Simulation summary

compound	space group	system	theory	remark	result	measured
monoclinic Pb5Si3	Cm	in the unit cell of Sn5Si3	r2SCAN+SOC	-	N(E) within ~0.2 eV of EF 0.088 states/eV per atom	-
trigonal TaMoSiC3	P3m1	-	r2SCAN+SOC	-	N(E) within ~0.2 eV of EF 0.472 states/eV per atom	-
tetragonal BaPt2As	I-42d	uniaxial [110] strain of -1%	OFR2	doubtful	N(E) within ~0.2 eV of EF 0.294 states/eV per atom	-
cubic MnCu4In	F-43m	uniaxial [110] strain of +1%	DFT-LDA	-	N(E) within ~0.2 eV of EF 0.314 states/eV per atom; spin polarization near the Fermi level 37.69 %; maximum atom-resolved spin moment 3.705 μB	unstrained MnCu4In (P63mc): ordered moment 4.5 μB (for Mn, at 22 K, by neutron diffraction)
orthorhombic WAu	Cmme	in the unit cell of NbAu	HSE06 hybrid DFT	-	N(E) within ~0.2 eV of EF 0.489 states/eV per atom; average vF 6.496 10⁵ m/s	-
WIr4Al3	P4/mmm	on the lattice of WCu4Al3	HSE06 hybrid DFT	doubtful: it relaxed to a cell whose proportions differ from the given one's by over 8%	N(E) within ~0.2 eV of EF 0.116 states/eV per atom	-
orthorhombic HfIrCu	Cmcm	-2.25% equibiaxial strain in (010), other strain components zero	rVV10	-	N(E) within ~0.2 eV of EF 0.518 states/eV per atom	-
hexagonal ZrZn3	P63/mmc	-	r2SCAN meta-GGA	-	N(E) within ~0.2 eV of EF 0.395 states/eV per atom	-